Calculated properties

Task: estimate the MACE-MPA-0 (machine-learned potential) result for hexagonal K2AgAuTe2 in No. 187.
Answer: elastic constant C44 7.08 GPa, Poisson's ratio (Hill average) 0.279, longitudinal speed of sound in a polycrystal 2.736 km/s, transverse speed of sound in a polycrystal 1.514 km/s and elastic Debye temperature 155.9 K

Task: estimate the HSEsol result for the neutral point defect O_i in monoclinic Sn4GeSi9 in No. 8 (42-atom cell) (remark: doubtful: a reported test of magnetic order or of stability may not show what is said of it).
Answer: density of states within about 0.4 eV of the Fermi level 0.091 states/eV per atom

Q: What does PBEsol give for a slab model of the (100) surface of Ca3Mg2Zn2 (about 11 Å thick (on the ordered crystal's own axes), with Al for the outermost Mg)?
A: The mean distance to the nearest neighbour is 2.813 Å, the height between the outermost atoms is 8.379 Å and the distance from a replaced site to the nearest atom of the rest of the film is 2.596 Å.

Q: What does HSE06 give for the hexagonal Ti3Co2Al3(10-10) surface in No. 189 (17.4 Å film)?
A: The work function is 4.1 eV.

Task: estimate the r²SCAN result for the orthorhombic Ni2HfSi(001) surface in No. 51 (12.1 Å film).
Answer: calculated band gap 0.0 eV

Q: What does HSE06+D3(BJ) give for Ti substituting for Zr in ZrTe3 in P21/m (1 in 8)?
A: The substitution energy is 1.1 eV.

Q: What does HSE06 give for the point defect H_O (site 1 of 3) in orthorhombic silica (SiO2) in No. 40 (1 in 32)?
A: The calculated widest gap near the Fermi level is 4.256 eV, the calculated gap between filled and empty levels is 2.276 eV, the net spin moment of the cell is 1 μB and the largest spin moment on one atom is 0.098 μB.
In the lab, undoped SiO2 (phase not stated) shows a band gap of 9.0 eV (indirect).

Q: What does PBEsol give for orthorhombic BaHg2 in No. 74?
A: The density of states within about 0.4 eV of the Fermi level is 0.695 states/eV per atom.

Task: estimate the SevenNet-0 (machine-learned potential) result for the point defect W_Mo (site 3 of 3) in monoclinic Nb6Mo5Ge in No. 12 (1 in 10).
Answer: substitution energy 0.2 eV

Q: What does MVS give for orthorhombic CeAl in No. 63?
A: The magnetic moment is 0.5 μB per atom.
Measurements on it find a saturation moment per atom of 0.8 μB (in a saturating field, 2 K, magnetisation at 140 kOe).

Task: estimate the r²SCAN result for the (010) surface of Sr4SSe3 in P2/c (8.7 Å film).
Answer: ionization energy 4.4 eV

Task: estimate the HSE12s result for a slab model of the (001) surface of yttrium monosulfide (YS) (about 11 Å thick, with Mn for the outermost Y).
Answer: largest spin moment on one atom 4.560 μB

Q: What does PBEsol give for the point defect Cu_Ru in hexagonal RuIr3Co3 in No. 176 (1 in 4)?
A: The lattice constant a is 6.904 Å, the lattice constant c is 4.195 Å, the mean distance from the doped site to its 12 nearest neighbours is 2.585 Å and the change in volume per atom is -0.376 %.

Q: What does AM05 give for Zr12NiSi11 in Imm2?
A: The density of states within about 0.4 eV of the Fermi level is 0.455 states/eV per atom.

Q: What does PBEsol give for Au substituting for Sn in L12 Pd3Sn in Pm-3m (12.5% Au) (remark: doubtful)?
A: The net spin moment of the cell is 0.206 μB and the largest spin moment on one atom is 0.009 μB.

Task: estimate the mTASK result for an atomically thin sheet of monoclinic Hf2SnS4Se2 in No. 8 (1 layer).
Answer: hole mass (harmonic mean over directions) 0.379 m_e

Task: estimate the HISS+SOC result for SrLaAuGe in F-43m.
Answer: density of states within about 0.2 eV of the Fermi level 0.137 states/eV per atom

Task: estimate the r²SCAN result for a slab model of the (101) surface of RhSn2 (about 11 Å thick, with Ge for the outermost Sn).
Answer: work function 4.5 eV

Task: estimate the PBEsol result for tetragonal LaRuGe3 in No. 107.
Answer: density of states within about 0.2 eV of the Fermi level 0.386 states/eV per atom

Q: What does r²SCAN give for the tetragonal Ba2CaReO6(100) surface (11.8 Å film)?
A: The work function is 2.6 eV.

Task: estimate the r²SCAN result for the (100) surface of SrS3 in P-421m (13.3 Å film).
Answer: ionization energy 5.5 eV

Q: What does r²SCAN give for orthorhombic Mg2Cd4Y3Ag3 in No. 44?
A: The density of states within about 0.4 eV of the Fermi level is 0.401 states/eV per atom, the shear modulus (Hill average) is 25.60 GPa, the Young's modulus (Hill average) is 67.95 GPa, the energy of mixing from Mg2YAg and Cd2YAg in the F-43m structure is 12.75 meV/atom, the Poisson's ratio (Hill average) is 0.327 and the longitudinal speed of sound in a polycrystal is 3.780 km/s.

Task: estimate the PBEsol result for the neutral point defect Se_Ga in a sheet of Ni5GaSe2 (32-atom cell, from the pure elements).
Answer: formation energy 1.8 eV

Q: What does SCAN+rVV10 give for Mg2MnI6 in P-31m?
A: The largest spin moment on one atom is 4.472 μB.

Task: estimate the rev-vdW-DF2 result for rhombohedral SnBiSe3 in No. 148.
Answer: formation energy -0.3 eV per atom

Task: estimate the SevenNet-0 (machine-learned potential) result for the neutral point defect B_i in hexagonal Ta4VN5 in No. 187 (40-atom cell, from the pure elements).
Answer: formation energy 1.1 eV

Q: What does PBEsol give for the neutral point defect V_Ge (site 1 of 3) in triclinic Sn7Ge3Si4 in No. 1 (42-atom cell, from the pure elements) (remark: doubtful: a label or description may not fit the structure that was computed)?
A: The formation energy is 1.8 eV.

Task: estimate the HISS result for a slab model of the (10-10) surface of TaCrAlC (about 8 Å thick (on the ordered crystal's own axes), with Ti for the outermost Al).
Answer: calculated band gap 0.0 eV

Q: What does vdW-DF3-opt1 give for the (001) surface of Sn3AsTe2 in C2/m (19.7 Å film)?
A: The density of states within about 0.2 eV of the Fermi level is 0.440 states/eV per atom.

Task: estimate the PBEsol result for the neutral point defect H_i in orthorhombic HfSnO4 in No. 65 (48-atom cell, from the pure elements).
Answer: formation energy 1.0 eV

Q: What does PBEsol give for the neutral point defect V_Zn in tetragonal AcZn2PN4 in No. 121 (32-atom cell) (remark: doubtful: the moment doesn't fit the electron count, so bands are partly filled on this k-mesh)?
A: The calculated widest gap near the Fermi level is 1.790 eV and the calculated gap between filled and empty levels is 0.000 eV.

Task: estimate the DD-r2SCANH result for the neutral point defect V_Pd in orthorhombic RbKPdBr4 in No. 47 (28-atom cell) (remark: doubtful).
Answer: calculated widest gap near the Fermi level 3.449 eV